{"compound": "barium neodymium cobalt oxide (BaNd2CoO5)", "space_group": "Immm, orthorhombic", "method": "r2SCAN meta-GGA", "volume [Å^3/atom]": 14.9, "observed": "volume = 14.87 Å³/atom (diffraction)"}
{"compound": "CoGa2 intermetallic", "space_group": "P4/mmm, tetragonal", "method": "r2SCAN meta-GGA", "volume [Å^3/atom]": 14.6}
{"compound": "manganese cobalt germanide (Mn6Co5Ge)", "space_group": "Cmmm, orthorhombic", "method": "r2SCAN meta-GGA", "volume [Å^3/atom]": 12.1}
{"compound": "erbium manganese silicide (ErMn2Si2)", "space_group": "I4/mmm, tetragonal", "method": "r2SCAN meta-GGA", "volume [Å^3/atom]": 15.5}
{"compound": "strontium copper zirconium selenide (Sr2Cu2ZrSe5)", "space_group": "C2/m, monoclinic", "method": "r2SCAN+rVV10", "volume [Å^3/atom]": 23.0}
{"compound": "Ag16Al7SbB8O32", "space_group": "I-4, tetragonal", "method": "HSE06 hybrid DFT", "volume [Å^3/atom]": 11.2}
{"compound": "LiRh intermetallic", "space_group": "Pm-3m, cubic", "method": "r2SCAN meta-GGA", "volume [Å^3/atom]": 12.0}
{"compound": "calcium nickel titanium oxide (Ca7Ni12TiO32)", "space_group": "Cm, monoclinic", "method": "r2SCAN+U", "volume [Å^3/atom]": 10.9}
{"compound": "lithium zirconium nitride", "space_group": "P-3m1, trigonal", "method": "r2SCAN+rVV10", "volume [Å^3/atom]": 10.0}
{"compound": "V8Tc intermetallic", "space_group": "R-3, rhombohedral", "method": "r2SCAN meta-GGA", "volume [Å^3/atom]": 13.4}
{"compound": "Ti10Ge3As3", "space_group": "P-62m", "method": "r2SCAN+rVV10", "volume [Å^3/atom]": 15.8}
{"compound": "SrTe3O8", "space_group": "P42/m, tetragonal", "method": "r2SCAN meta-GGA", "volume [Å^3/atom]": 13.3, "observed": "volume = 13.15 Å³/atom (295 K, diffraction)"}
{"compound": "cesium gadolinium zinc telluride (CsGdZnTe3)", "space_group": "Cmcm, orthorhombic", "method": "r2SCAN meta-GGA", "volume [Å^3/atom]": 37.4, "observed": "volume = 35.98 Å³/atom (153 K, diffraction)"}
{"compound": "La2(CN2)3", "space_group": "C2/m, monoclinic", "method": "r2SCAN+rVV10", "volume [Å^3/atom]": 14.8}
{"compound": "Sr3Ag2Au3", "space_group": "Cmcm", "method": "r2SCAN+rVV10", "volume [Å^3/atom]": 25.7}
{"compound": "calcium vanadium rhenium oxide (Ca12V7ReO32)", "space_group": "P1, triclinic", "method": "r2SCAN meta-GGA", "volume [Å^3/atom]": 12.8}
{"compound": "Zr6CN3", "space_group": "R3, rhombohedral", "method": "r2SCAN meta-GGA", "volume [Å^3/atom]": 14.7}
{"compound": "aluminum antimonate", "space_group": "Cmmm, orthorhombic", "method": "r2SCAN meta-GGA", "volume [Å^3/atom]": 10.2}
{"compound": "L12 TiZn3", "space_group": "Pm-3m, cubic", "method": "r2SCAN meta-GGA", "volume [Å^3/atom]": 14.6, "observed": "volume = 15.20 Å³/atom (diffraction)"}
{"compound": "NaBa2IO6", "space_group": "Fm-3m", "method": "r2SCAN meta-GGA", "volume [Å^3/atom]": 14.5}
{"compound": "SrZnB2O5", "space_group": "C2", "method": "HSE06 hybrid DFT", "volume [Å^3/atom]": 12.1}
{"compound": "Hf2ZnB2", "space_group": "Cmmm", "method": "r2SCAN meta-GGA", "volume [Å^3/atom]": 13.0}
{"compound": "Mn5Ga3 intermetallic", "space_group": "Cmmm, orthorhombic", "method": "r2SCAN meta-GGA", "volume [Å^3/atom]": 14.2}
{"compound": "IrS4", "space_group": "P21/m", "method": "r2SCAN+rVV10", "volume [Å^3/atom]": 20.4}